Buckingham (force field) run on rutile TiO2 in P4_2/mnm, under 7.5 GPa finished: volume per atom = 9.8 Å³ per atom; vs measured: TiO2 (P42/mnm) at ambient pressure: volume 10.41 Å³/atom (diffraction)
rev-vdW-DF2 run on W2V2S7Se in Pm finished: volume per atom = 18.1 Å³ per atom
revPBE run on NbPtAl2 in I-4m2 finished: volume per atom = 16.1 Å³ per atom
PBE+SOC run on fcc Ag finished: volume per atom = 18.0 Å³ per atom; vs measured: volume 17.06 Å³/atom (diffraction)
PET-OMat-S (machine-learned potential) run on MoGa4 in Immm finished: volume per atom = 17.6 Å³ per atom
SevenNet-0 (machine-learned potential) run on LaHg2 in P6/mmm finished: volume per atom = 27.1 Å³ per atom; vs measured: volume 25.83 Å³/atom (diffraction)
PBEsol run on FeCoNi2 in R-3m finished: volume per atom = 10.6 Å³ per atom
LDA run on Fe3Pt in R-3m finished: volume per atom = 12.2 Å³ per atom; vs measured: Fe3Pt (Pm-3m): volume 14.49 Å³/atom (diffraction)
PBEsol run on Ga6P2AsSb3 in P3m1 finished: volume per atom = 24.7 Å³ per atom
PBE run on Ba3TaTi2O9 in P4/mmm finished: volume per atom = 13.4 Å³ per atom
PBEsol run on TaNb3As2P2 in Cm, +1% equibiaxial strain in (001) finished: volume per atom = 16.5 Å³ per atom
MACE-MPA-0 (machine-learned potential) run on TaNb3V2N6 in P3m1 finished: volume per atom = 10.3 Å³ per atom
MACE-MPA-0 (machine-learned potential) run on PtNi3Ge4 in Pm, +1.5% equibiaxial strain in (100) finished: volume per atom = 14.8 Å³ per atom
PBE+D3(BJ) run on ReSSe in P63mc, at 2 GPa finished: volume per atom = 17.3 Å³ per atom
PBE run on Pd2MgNiO4 in C2/m finished: volume per atom = 11.3 Å³ per atom
MACE-MPA-0 (machine-learned potential) run on MgCuO2 in Pmn2_1 finished: volume per atom = 12.0 Å³ per atom
SevenNet-0 (machine-learned potential) run on hexagonal Laves phase NbFe2, -4.5% equibiaxial strain in (0001) finished: volume per atom = 12.4 Å³ per atom
PBEsol run on wurtzite InAs in P63mc finished: volume per atom = 28.2 Å³ per atom; vs measured: InAs (F-43m): volume 27.79 Å³/atom (diffraction)
GFN1-xTB (tight binding) run on In2Ga5As7 in R3m, -1% equibiaxial strain in (0001) finished: volume per atom = 24.1 Å³ per atom
rigid-ion Morse (force field) run on MgTiO3 in C2/m, +3% biaxial strain in the (001) plane finished: volume per atom = 11.8 Å³ per atom; vs measured: unstrained MgTiO3 (R-3): volume 10.25 Å³/atom (diffraction)
MACE-MPA-0 (machine-learned potential) run on TiMo3 in R-3m finished: volume per atom = 15.9 Å³ per atom
PBEsol run on NiAg2In in P3m1, under 4 GPa finished: volume per atom = 15.9 Å³ per atom
MACE-MPA-0 (machine-learned potential) run on NaCu3O2 in R-3m finished: volume per atom = 14.8 Å³ per atom
LDA run on ThCr2Si2-type BaCo2As2 in I4/mmm (remark: doubtful) finished: volume per atom = 18.3 Å³ per atom